DFT results

Calculations on LaMg2Zn2 in I4/mmm with DFT-PBEsol (remark: without LO-TO splitting) yield a maximum zone-center phonon frequency (no LO-TO splitting) of 269 cm-1. Calculations on calcium magnesium silicide in Pnma, No. 62 with DFT (r2SCAN) yield a Debye temperature from elastic constants of 512.1 K. With optB88-vdW, we obtain for Sc$_3$Pd$_2$Ni in P4/mmm, No. 123 (ε_[110] = -2%, uniaxial) an average DOS within approximately ±0.2 eV of the Fermi level of 0.649 states/eV per atom and an applied uniaxial stress (σ > 0 for tension) of -2.298 GPa. With DFT (LDA), we obtain for TiAu$_5$ in Cmmm, No. 65 (5 GPa) a magnetic moment of 0.06 μB/atom. Calculations on Li$_2$TlPO$_4$ in I$\bar{4}$2m, No. 121 (ε_[100] = -1%, uniaxial) with DFT (r2SCAN) yield a lowest optical-branch frequency at the BZ center (negative for an imaginary mode) of 49.48 cm-1. With AM05, we obtain for InGa$_2$P$_2$Sb in Cm, No. 8 (remark: doubtful: it includes the strain energy of another functional's geometry) a heat of formation of -0.16 eV per atom. With PET-OMat-S+D3(BJ) (machine-learned potential), we obtain for GaAl$_2$N$_3$ in I$\bar{4}$m2, No. 119 (-4.5% axial strain along [001] at fixed cross-section) a strain energy of 19.61 meV atom⁻¹ and an applied uniaxial stress (σ > 0 for tension) of -12.90 GPa. With PBEsol0, we obtain for rhombohedral tetraaluminium tricarbide a lowest optical-branch frequency at the BZ center (negative for an imaginary mode) of 177.8 cm-1. Calculations on CsTlAg$_2$Br$_3$Cl in P1, No. 1 with r²SCAN+SOC yield an average electron effective mass of 1.48 m₀. With hybrid DFT (HSE06), we obtain for Zr5TiSn2 in I4/mmm (+3% shear strain between [001] and [110]) an average DOS within approximately ±0.2 eV of the Fermi level of 0.816 states/eV per atom, a strain energy of 5.061 meV atom⁻¹ and a shearing stress of 2.521 GPa. With hybrid DFT (HSE06), we obtain for Mg$_3$Sc$_4$Hf in P4/mmm, No. 123 (remark: doubtful: it includes the strain energy of another functional's geometry) a heat of formation of -0.03 eV per atom. With hybrid DFT (HSE06), we obtain for TaNb2Cr2Mo in Cmmm (-2.4% biaxial strain in the (010) plane) a lowest optical-branch frequency at the BZ center (negative for an imaginary mode) of 74.99 cm-1. With DFT-PBEsol, we obtain for InGaAs$_2$O$_8$ in C2, No. 5 an average electron effective mass of 0.45 m₀. With MACE-MPA-0 (machine-learned potential), we obtain for Mg$_2$HgSeTe$_2$ in Cm, No. 8 a mean atomic volume of 32.9 Å3/atom. Calculations on LaPtZn in P63/mmc with SevenNet-l3i5 (machine-learned potential) (remark: doubtful: it relaxed to a cell whose proportions differ from the given one's by over 8%) yield a B$_0$ of 86 GPa. With DFT (LDA), we obtain for MgPbSe$_2$ in Pmn2$_1$, No. 31 a calculated lowest direct bandgap of 1.130 eV. Calculations on rhombohedral BaBiO3 in R-3 (+0.75% biaxial strain in the (11-20) plane) with hybrid DFT (HSE06) yield a mean atomic volume of 16.5 Å3/atom. As measured, unstrained BaBiO3 (R-3) has a volume of 16.52 Å³/atom (diffraction). Calculations on In$_2$AlSb$_3$ in Cm, No. 8 with DFT (r2SCAN) yield a mean atomic volume of 26.2 Å3/atom. With PET-OMAD-S (machine-learned potential), we obtain for Pt$_2$Rh in P$\bar{3}$m1, No. 164 a mean atomic volume of 14.5 Å3/atom. Calculations on HfMoGe in Pnma, No. 62 with r²SCAN+SOC yield an average DOS within approximately ±0.4 eV of the Fermi level of 0.410 states/eV per atom. Calculations on iron trigallide in P4$_2$/mnm, No. 136 with hybrid DFT (HSE06) yield an a-axis lattice constant of 6.189 Å, a cell parameter along the c axis of 6.460 Å, a crystallographic density D$_x$ of 7.114 g/cm^3, a ⟨d$_{NN}$⟩ of 2.353 Å and a mean Fe–neighbor distance (9 nearest neighbors) of 2.444 Å. In the lab, it shows a = 6.266, c = 6.559 Å (Guinier X-ray powder diffraction). With PET-OMAD-S+D3(BJ) (machine-learned potential), we obtain for Ca$_2$CdIBr$_5$ in Cm, No. 8 (ε_[010] = +2.4%, uniaxial) a lowest optical-branch frequency at the BZ center (negative for an imaginary mode) of 29.51 cm-1. Calculations on Fe$_6$ZnSi in P4/mmm, No. 123 with DFT-PBEsol (remark: doubtful: it relaxed to a cell whose proportions differ from the given one's by over 8%) yield an average DOS within approximately ±0.2 eV of the Fermi level of 0.835 states/eV per atom, a spin polarization P close to the Fermi level of -23.87 % and a highest spin magnetic moment among all atomic sites of 2.490 Bohr magnetons. Calculations on Mn$_2$Co$_2$HfZrSi$_4$ in C222, No. 21 with PET-OMat-S (machine-learned potential) yield a mean atomic volume of 13.9 Å3/atom. Calculations on Cd$_7$ZnSe$_8$ in P3m1, No. 156 with hybrid DFT (HSE06) yield a calculated lowest direct bandgap of 1.573 eV. With BLYP, we obtain for Ta$_2$PtPd in Cmmm, No. 65 ((001) biaxial strain, ε = +1.5%) an average DOS within approximately ±0.2 eV of the Fermi level of 0.741 states/eV per atom, an average electron speed at the Fermi level of 4.917 10⁵ m/s and a mean biaxial stress (tension positive) of 5.712 GPa. With mBEEF, we obtain for CoNi$_5$ in P4/mmm, No. 123 (ε_[110] = -1.6%, uniaxial) a magnetic moment of 0.92 μB/atom. Calculations on BeZn3Te4 in P-43m with DFT (r2SCAN) yield a calculated energy gap of 2.28 eV. Calculations on cobalt monoboride in Pnma, No. 62 ((010) biaxial strain, ε = +1.5%) with MACE-MPA-0 (machine-learned potential) yield a mean atomic volume of 7.9 Å3/atom. In the lab, unstrained CoB (Pnma) shows a volume of 7.86 Å³/atom (diffraction). With hybrid DFT (HSE06), we obtain for nickel monophosphide in Cmcm, No. 63 a lowest optical-branch frequency at the BZ center (negative for an imaginary mode) of 84.39 cm-1. Calculations on Cd$_4$SeTe$_3$ in P3m1, No. 156 with PET-OMat-S (machine-learned potential) yield a heat of formation of -0.49 eV per atom. Calculations on Na2SbInTe4 in P2/m with DFT-PBEsol (remark: without LO-TO splitting) yield a maximum zone-center phonon frequency (no LO-TO splitting) of 170 cm-1.